First-principles data

When FeNi2 (P2/m) is calculated with r2SCAN meta-GGA, the maximum atomic magnetic moment μ_max is 3.01 Bohr magnetons, the magnetization is 1.51 T, the absolute value of the spin polarization at E_F is 58 % and the lowest energy among non-FM spin configurations, referenced to FM is 13 meV per magnetic atom. As measured, FeNi2 (alloy, Fm-3m) has a saturation moment per atom of 1.444 μB (2 K, SQUID).
We ran DD-r²SCANH with spin-orbit coupling on TlGaF4 (I4/mcm) and found that its calculated band gap is 6.99 eV.
We ran r2SCAN meta-GGA on LiBe2AlTe4 (Pc) and found that its K_0 is 44 GPa.
We ran r2SCAN meta-GGA on CuTi27N21 (Cm) and found that its volume per atom is 10.6 Å³ per atom.